First-principles data

We ran PET-MAD-S 1.6 (machine-learned potential) on the (10-11) surface of GeP3 in R-3m (5.1 Å film) and found that its E_surf is 0.37 J/m^2. We ran revPBE+D3(BJ) on a thin film exposing the (0001) face of N4Si3 (roughly 7 Å in thickness, outermost N sites occupied by P) and found that its ionization potential is 5.57 eV. We ran LDA on rhombohedral Sb and found that its density of electronic states g(E) within roughly 0.4 eV on either side of the Fermi level is 0.215 states/eV per atom. When Sb_Sn in O4SnZr in No. 65 (substituted fraction x = 1/4) is calculated with LDA, the cell parameter a is 6.768 Å, the length of lattice vector b is 6.829 Å, the c is 3.213 Å, the mean dopant–neighbour distance over the 6 closest atoms is 2.083 Å and the relative change in volume per atom is 0.892 %. When CdMgTe3Zn in No. 186 is calculated with LDA, the calculated Eg^dir is 0.859 eV. We ran HSE06@PBE on a two-dimensional crystal of MoSSe in No. 164 (4-layer) and found that its conduction band minimum below the vacuum level is 3.54 eV. We ran HSE06 on the (10-10) surface of wurtzite AlP in P63mc (13.5 Å film) (remark: doubtful: the step to a band edge, which was taken from another method's bands, may not hold here) and found that its calculated Eg is 2.50 eV. Measurements on bulk AlP (F-43m) find a band gap of 2.45 eV (300 K). When LiMg7 in No. 187 is calculated with MEAM (force field), the cell volume per atom is 22.6 Å3/atom. When TiGeO4 in P63mc is calculated with PBE, the calculated Eg is 4.42 eV. We ran MACE-MPA-0 (machine-learned potential) on neutral V_N in rocksalt NTi in No. 225 (Ti-rich case, periodic cell with 32 atoms) and found that its defect formation enthalpy ΔHf is -1.04 eV. We ran rigid-ion Morse (force field) on the (100) surface plane of α-PbO2-type O2Sn (thickness t = 9.6 Å) and found that its E_surf is 2.64 J/m^2. We ran PBEsol on the (010) surface of Cd3HgTe4 in Cm (4.6 Å film) and found that its calculated Eg is 2.04 eV. In the lab, Cd0.75Hg0.25Te (alloy, F-43m) shows an optical gap of 1.15 eV (film, electrodeposited as x = 0.72, annealed at 300 C with Hg loss, optical absorption). We ran r2SCAN on Pb_Ga in a sheet of ordered Al0.5Ga0.5Te (Pb doping level: 12.5%) and found that its work function Φ is 4.27 eV. When the (11-20) surface of InAl3N4 in P3m1 (8.0 Å film) is calculated with r²SCAN+D4 (remark: doubtful: it includes the strain energy of another functional's geometry), the E_surf is 2.03 J/m^2. We ran rev-vdW-DF2 on LiZnPTe4 in I-4 and found that its cell volume per atom is 31.4 Å3/atom. We ran PET-OMat-S+D3(BJ) (machine-learned potential) on AsCa2Cd2I2Sb in No. 42 and found that its ΔHf is -0.70 eV atom⁻¹. When a sheet of Pb4SSe2Te in Cm (2 layers) is calculated with HSE06@PBE, the calculated Eg is 1.27 eV. We ran MACE-MPA-0 (machine-learned potential) on ordered ZnSe0.5Te0.5 in No. 3 and found that its ΔHf is -0.43 eV atom⁻¹. When the (11-20) surface plane of ordered CdS0.75Te0.25 in No. 166 (thickness t = 9.7 Å) is calculated with r²SCAN+D3(BJ)-ATM (remark: doubtful: it includes the strain energy of another functional's geometry), the E_surf is 0.74 J/m^2. We ran PBEsol on the (11-20) surface plane of CHfNZr in No. 156 (thickness t = 4.8 Å) and found that its calculated Eg is 0.00 eV. When the (11-20) surface plane of ordered Mg0.5Zn0.5O in No. 160 (thickness t = 8.2 Å) is calculated with MACE-MPA-0 (machine-learned potential), the E_surf is 1.15 J/m^2. We ran HSE06@PBE on the (100) surface plane of orthorhombic GeMgN2 in No. 33 (thickness t = 11.0 Å) and found that its calculated Eg^dir is 2.701 eV. Measurements on GeMgN2 (Pna21) find a band gap of 4.28 eV (film, optical transmittance). We ran r²SCAN+D4 on the (010) surface plane of BiSb3Se2Te4 in No. 8 (thickness t = 4.2 Å) and found that its conduction band minimum below the vacuum level is 3.45 eV. When a two-dimensional crystal of ordered GaTe0.5Se0.5 in No. 156 (1-layer slab) is calculated with PBE0@PBE (remark: doubtful), the conduction band minimum below the vacuum level is 3.59 eV. We ran PBE0@PBE on the (010) surface plane of AlAs3Ga2 in No. 44 (thickness t = 12.1 Å) and found that its calculated Eg^dir is 2.690 eV. We ran HSE03 on a sheet of SnSi3H (with Cl for the outermost H) and found that its calculated Eg is 1.21 eV. When In_Sn in kesterite Cu2S4SnZn (substituted fraction x = 1/4) is calculated with MACE-MPA-0 (machine-learned potential), the energy of substitution is -0.39 eV. We ran HSE06@PBE on the (10-10) surface of wurtzite CdTe in P63mc (8.1 Å film) and found that its ionization potential is 5.77 eV. Experiment gives CdTe (F-43m) an ionisation energy of 5.8 eV. When the (010) surface plane of C3NbTaW in No. 44 (thickness t = 4.4 Å) is calculated with PET-MAD-S 1.6 (machine-learned potential), the E_surf is 1.48 J/m^2. We ran LDA on the (010) surface plane of GeSiTi in No. 43 (thickness t = 4.3 Å) and found that its avg. NN distance rNN is 2.466 Å, its extent of the slab's atomic coordinates along the surface normal is 2.624 Å and its minimum atomic pair distance r_min is 2.447 Å. When Mg_Bi in BiO3Ru in No. 161 (substituted fraction x = 1/6) is calculated with AM05 (remark: doubtful: it includes the strain energy of another functional's geometry), the energy of substitution is -2.52 eV. We ran PBE+D3(BJ) on neutral Nb_W in NbSe2Te2W in No. 156 (24-site supercell) and found that its mean outward relaxation of the nearest neighbours around the defect is 0.028 Å and its maximum atomic displacement in the host lattice is 0.040 Å.